Simulation summary

GGA-PBEsol predicts that Br3Cl3Cs2Mo (R3m) has a density of states within about 0.2 eV of the Fermi energy of 0.740 states/eV per atom, a spin polarization near the Fermi level of 100 % and a maximum spin magnetic moment on a single atom of 1.594 μ_B. GGA-PBE predicts that CaFeO6PbTa (F-43m) (at 3 GPa) has a volume of 11.8 Å³ per atom. PET-OMAD-S (machine-learned potential) gives ReO3-type O3W (+0.5% (001) biaxial strain) (remark: without LO-TO splitting) a highest-frequency Γ mode without LO–TO splitting of 580 cm-1. LDA predicts that Co7Ge3Si3Ti4 (R3m) (-3% biaxial (0001) strain at constant perpendicular cell length) (remark: doubtful: the average over energy may be far from the value at the Fermi level itself, and can even change the other way) has a density of states within about 0.4 eV of the Fermi energy of 0.711 states/eV per atom. r²SCAN predicts that CoIr2 (P-3m1) (+3% biaxial (0001) strain at constant perpendicular cell length) has a density of states within about 0.2 eV of the Fermi energy of 1.047 states/eV per atom, a mean Fermi speed of 4.459 10⁵ m/s, a spin polarization near the Fermi level of -22.25 % and a maximum spin magnetic moment on a single atom of 1.912 μ_B. GGA-PBE gives B8CrMn (C2/m) (uniaxial [100] strain of -1.2%) a longest B–X distance (X = first-shell neighbor) of 2.212 Å and an average strain perpendicular to the loading direction of 0.262 %. GGA-PBEsol gives β-BiNbO4 a total-energy difference E − E_P-4m2 of -234.9 meV per atom. rev-vdW-DF2 gives GeSe2Sn (Pmc2_1) (uniaxial [100] strain of -2%) a longest Sn–X distance (X = first-shell neighbor) of 2.856 Å and an average strain perpendicular to the loading direction of 0.879 %. In experiments on unstrained CuBr (γ, F-43m), the band gap is 2.91 eV (298 K, direct). r2SCAN0 predicts that CuBr (P63mc) (on the lattice of CuCl) has a calculated band gap Eg of 3.37 eV. GGA-PBE gives HfCrAl (Pm) a volume of 16.2 Å³ per atom. revTPSS gives GeSi (Cm) a calculated smallest direct gap of 0.801 eV. Measurements on MgN2Si (Pna21) find a smallest direct gap of 6.35 eV (film, optical transmittance). HSE03 gives beta-NaFeO2-type MgN2Si a calculated smallest direct gap of 5.707 eV. In the lab, Al0.5Ga0.5Sb (alloy, F-43m) shows a Knoop hardness of 335 kgf/mm² (polycrystal). PET-OMat-S (machine-learned potential) gives AlGaSb2 (P-4m2) a C44 of 37.54 GPa, a Poisson's ratio (Voigt–Reuss–Hill average) of 0.245, an empirical-model Hv of 4.462 GPa, a longitudinal sound velocity vl (polycrystalline) of 4.321 km/s, a speed of sound (shear waves, polycrystal) of 2.511 km/s and a θD from elastic constants of 266.6 K. PBE+D3(BJ) predicts that Mo2S8TiW (Pm) has a density of states within about 0.4 eV of the Fermi energy of 0.410 states/eV per atom. Measurements on F2Hg (Fm-3m) find a volume of 14.17 Å³/atom (diffraction). GGA-PBE predicts that F2Hg (Fm-3m) has a volume of 15.0 Å³ per atom. GGA-PBE predicts that ZrTiO4 (C2/m) (+0.8% uniaxial strain along [010]) has an electron effective mass m* of 1.97 m0. GGA-PBE gives Ga3InSb4 (R3m) (at 2 GPa) a volumetric strain of -4.229 %. PBE+D3(BJ) gives HfSSe (C2/m) a lowest zone-center optical phonon frequency (negative if imaginary) of 55.10 cm-1. GGA-PBE gives InKSe2 (I-42d) (+1% (001) biaxial strain) a unit-cell parameter a of 7.646 Å, a c of 9.445 Å, a ρ of 3.751 g/cc, a nearest-neighbor distance averaged over all atoms of 2.804 Å, a shortest center-to-vertex distance in the K coordination polyhedron of 3.332 Å and a longest K–X distance (X = first-shell neighbor) of 3.332 Å. Measurements on BiFeO3 (R3c) find a density of 8.31 g/cm³ (polycrystal, pycnometer) and a = 5.578, c = 13.865 Å (powder XRD). GGA-PBEsol gives BiFeO3 (R3c) (remark: not the ground state) a ρ of 9.043 g/cc, a nearest-neighbor distance averaged over all atoms of 2.027 Å, a unit-cell parameter a of 5.453 Å, a c of 13.39 Å and a closest interatomic contact involving bismuth of 2.365 Å. GGA-PBE predicts that CsYCr2O6 (P4/mmm) has a net spin moment of 0.40 μ_B/atom. r²SCAN gives AsLu2N (P3m1) (remark: doubtful) a hole effective mass mh* harmonically averaged over directions of 1.141 m0. RPBE gives Ca2PbF6 (P-3m1) (+1% biaxial strain in the (11-20) plane) a calculated smallest direct gap of 5.121 eV. LDA predicts that Ga3N4Y (Pm-3m) (lattice fixed to that of YSc3N4) has a B0 of 132 GPa. GGA-PBE predicts that Hf2S6Ti (P-3m1) has a calculated smallest direct gap of 0.421 eV. MACE-MPA-0 (machine-learned potential) gives MnZn4S5 (P3m1) (+1.5% shear strain between [0001] and [1-100]) an E(ε) − E(0) of 0.287 meV per atom and a stress in shear of 0.302 GPa. GGA-PBEsol gives HfS4Ti (Pc) (remark: doubtful) an electron effective mass m* of 2.42 m0. In the lab, unstrained In2O3 (Ia-3) shows an electron mass of 0.3 m_e (crystalline). PBE+D3 gives corundum-type In2O3 (R-3c) (-0.8% (0001) biaxial strain) an electron effective mass m* of 0.16 m0. GGA-PBEsol predicts that NiCu3 (I4/mmm) has a density of states within about 0.2 eV of the Fermi energy of 0.478 states/eV per atom and a mean Fermi speed of 5.443 10⁵ m/s. GGA-PBEsol predicts that CdS2Zn (P3m1) (+4.5% (11-20) biaxial strain) has a unit-cell parameter a of 4.035 Å, a c of 27.31 Å, a ρ of 4.361 g/cc, a nearest-neighbor distance averaged over all atoms of 2.425 Å, a shortest center-to-vertex distance in the Zn coordination polyhedron of 2.372 Å and a longest Zn–X distance (X = first-shell neighbor) of 2.466 Å. LDA predicts that BaSrTi2O6 (Fm-3m) (-1.5% biaxial strain in the (001) plane) has a direction-averaged in-plane stress σip (positive for tension) of -6.550 GPa. In experiments on AgGaS2 (I-42d) at ambient pressure, the band gap is 2.73 eV (direct). HSE predicts that chalcopyrite AgGaS2 (I-42d) (at 1 GPa) has a calculated band gap Eg of 2.23 eV.